Computed values

| formula | space group | theory | result | lab value |
|---|---|---|---|---|
| monoclinic Sn$_2$PaTl$_2$S$_6$ | C2/m | r2SCAN+rVV10 | bulk resistivity times mean free path along the axis where the product is largest 168 ×10⁻¹⁶ Ω m² | - |
| monoclinic CoNaRbO$_3$ | C2/c | r2SCAN+U | c-axis hole effective mass 4.4 m0; hole effective mass along b 17 m0; effective hole mass m$_h$ along the reciprocal axis a* 30 m0 | - |
| TiNi2Zn | P4/mmm | DFT (r2SCAN) | interband part of Im ε(ω) at a photon energy of 3 eV 18; interband part of Im ε(ω) at a photon energy of 5 eV 7.0 | - |
| orthorhombic BeC$_4$O$_4$·4H$_2$O | Cmcm | r2SCAN+rVV10 | NN H–O separation 0.99 Å; distance between nearest carbon atoms 1.21 Å; NN C–O separation 1.26 Å; NN Be–O separation 1.61 Å | - |
| Ra2CuSi2O7 | P-421m | r2SCAN+U | Cu spin moment magnitude (with SOC) 0.72 μB | - |
| monoclinic Ni$_7$Mg$_3$As$_4$ | C2/m | DFT (r2SCAN) | formation energy per atom -0.37 eV per atom | - |
| orthorhombic Ag$_2$GeTe$_2$Se | Cmc2$_1$ | hybrid DFT (HSE06) | calculated VBM–CBM gap 0.59 eV | - |
| triclinic C$_{10}$H$_{23}$N$_2$O$_2$PS$_2$ | P-1 | r2SCAN+rVV10 | atomic volume 9.9 Å³ per atom | - |
| triclinic TcCoO$_4$Cl | P-1 | hybrid DFT (HSE06) | calculated VBM–CBM gap 2.45 eV | - |
| monoclinic OsSbTe | P2$_1$/c | DFT (r2SCAN) | formation energy per atom -0.13 eV per atom | - |
| Al2Te2O7 | C2/c | DFT (r2SCAN) | bulk modulus 43.0 GPa | - |
| tetragonal InRhAu$_2$ | P4/mmm | DFT (r2SCAN) | elastic stiffness constant C$_{11}$ 218 GPa; elastic stiffness constant C$_{12}$ 144 GPa; elastic stiffness constant C$_{13}$ 130 GPa; elastic stiffness constant C$_{33}$ 212 GPa; elastic stiffness constant C$_{44}$ 63.9 GPa; elastic stiffness constant C$_{66}$ 67.8 GPa | - |
| monoclinic LaSe$_2$F | C2/m | r2SCAN shifted to the HSE06 gap | calculated absorption onset relative to the band gap 0.87 eV; absorption threshold for vertical transitions at α = 10 μm⁻¹ 2.91 eV; α at 589 nm (direct transitions only) 1.5 per μm; ideal solar conversion efficiency of a 0.5 micron thick PV cell without phonon-assisted absorption 12.1 % | - |
| orthorhombic AgMg$_2$Ba | Cmcm | DFT (r2SCAN) | hyperbolic window width 0.00 eV; mean interband ε″ (800–2500 nm) 32 | - |
| monoclinic CuSbS$_2$ | C2/c | DFT (r2SCAN) | shear modulus μ 17.6 GPa; E-modulus 44.5 GPa; Poisson ratio (ν) 0.26; density 4.81 g cm⁻³; bulk modulus 27.9 GPa; universal elastic anisotropy index 2.3 | CuSbS2 (Pnma): bulk modulus 49 GPa (single crystal, synchrotron single-crystal XRD in neon); CuSbS2 (orthorhombic, Pnma): density 4.98 g/cm³ |
| Zr3GaO | Cmcm | DFT (r2SCAN) | electronic density of states at the Fermi level N(E$_F$) 0.47 per eV per atom | - |
| orthorhombic CrCa$_3$N$_4$ | Pbca | r2SCAN shifted to the HSE06 gap | calculated absorption onset relative to the band gap 0.14 eV; absorption threshold for vertical transitions at α = 10 μm⁻¹ 2.90 eV; α at 589 nm (direct transitions only) 0.00 per μm; ideal solar conversion efficiency of a 0.5 micron thick PV cell without phonon-assisted absorption 7.8 % | - |
| As2 O8 Sr1 Ti1 | C2/m | DFT (r2SCAN) | VB1–VB2 splitting 0.12 eV | - |
| Rb2VCl4F2 | C2/m | hybrid DFT (HSE06) | calculated VBM–CBM gap 3.01 eV | - |
| monoclinic Pd$_3$Ca$_2$Sb$_2$ | C2/m | DFT (r2SCAN) | absolute value of the nuclear quadrupole coupling constant of antimony 189 MHz; highest-frequency Sb NQR line 51.1 MHz | - |
| triclinic CuY$_3$O$_6$ | P-1 | r2SCAN shifted to the HSE06 gap | refractive index n (λ → ∞) 2.17; electronic dielectric constant 4.72; refractive index at 589 nm 2.34; birefringence in the long-wavelength limit 0.401; optical anisotropy Δn (589 nm) 0.584; absorption threshold for vertical transitions at α = 1 μm⁻¹ 2.56 eV | - |
| tetragonal Na$_2$KRbS$_2$ | P4mm | r2SCAN+rVV10 | NN Na–S separation 2.79 Å; NN K–S separation 3.24 Å; NN Rb–S separation 3.25 Å | - |
| hexagonal NdO$_3$H$_3$ | - | DFT (r2SCAN) | conduction-band effective mass 0.61 m0 | - |
| Ti12MoSn3 | Pmmm | DFT (r2SCAN) | average QTAIM charge of Ti 0.64 e; average QTAIM charge of Mo -2.31 e; average QTAIM charge of Sn -1.80 e | - |